First-principles data

| Compound | Symmetry | System | Functional | Remark | Result | experiment |
|---|---|---|---|---|---|---|
| Al6Ga(100) | C2/m, #12 | film 9.4 angstroms in thickness | DFT-PBEsol | - | work function φ 4.07 eV | - |
| zinc blende cadmium(II) selenide | F-43m, #216 | - | DFT-PBE | - | cell length a 6.202 Å; mass density 5.328 g/cm^3; nearest-neighbor distance averaged over all atoms 2.686 Å; minimum nearest-neighbour distance 2.686 Å | a = 6.052 Å (cubic), density 5.66 g/cm³ (zinc blende) |
| Al3InP2As2 | Pm, #6 | in-plane biaxial strain of +2.4%, (001) orientation ({0001} in the parent hexagonal cell) | DFT-r2SCAN | - | computed max. energy gap near E_F 1.557 eV; computed E_LUMO − E_HOMO 1.557 eV | - |
| L10 FeNi(110) | P4/mmm, #123 | film 7.0 angstroms in thickness | RPBE | - | magnetic moment per atom 1.67 Bohr magnetons per atom | - |
| Ti2ZrN3(10-10) | P-3m1, #164 | film 8.0 angstroms in thickness | PET-OMat-S (machine-learned potential) | - | surface energy 2.43 J m-2 | - |
| NbP | I41md | neutral H interstitial, 36-atom cell, P-rich | DFT-r2SCAN | - | formation enthalpy -0.26 eV | - |
| In2TeSe | P6_3mc, #186 | - | PBEsol+D3 | without LO-TO splitting | highest optical phonon frequency at Γ 223 1/cm | - |
| zinc blende ZnS(110) | F-43m, #216 | film 3.8 angstroms in thickness | DFT (LDA) | doubtful: it includes the strain energy of another functional's geometry | surface energy 0.55 J m-2 | - |
| hexagonal dipalladium silicide | - | - | DFT-PBEsol | - | cell volume per atom 13.9 Å³/atom | volume 13.94 Å³/atom (diffraction) |
| Li2Ca | I4_1/amd, #141 | - | MS2 | - | DOS within ~0.4 eV of E_F 0.689 states/eV per atom | - |
| AlIn2P2As(11-20) | P3m1, #156 | film 8.3 angstroms in thickness | DFT-PBE | - | ionization potential (IP) 5.30 eV | - |
| metallic silver(100) | C2/m, #12 | film 5.9 angstroms in thickness | EAM (force field) | - | surface energy 1.08 J m-2 | Ag (Fm-3m): mean surface energy 1.086 J/m² |
| BiSbSeTe2 | - | neutral tellurium vacancy defect (site 4 of 4) in a sheet, periodic cell with 20 atoms | DFT-PBEsol | doubtful | EA 4.46 eV | - |
| AlInP2 | P3m1, #156 | lead incorporated on the aluminum sublattice, site fraction 1/9 | DFT-PBE | - | cell length a 4.083 Å; lattice parameter c 6.683 Å; ⟨d⟩ from the doped site to its 4 NNs 2.736 Å; lattice volume change on a per-atom basis 2.447 % | - |
| ZnBeO2 | I-42d, #122 | - | CHGNet 0.3.0 (machine-learned potential) | - | cell volume per atom 9.3 Å³/atom | - |
| Sn2SiGeO8 | P1, #1 | - | SevenNet-0 (machine-learned potential) | - | transverse sound velocity v_t of the polycrystalline aggregate 2.033 km/s; elastic Debye temperature θ_D 252.3 K | - |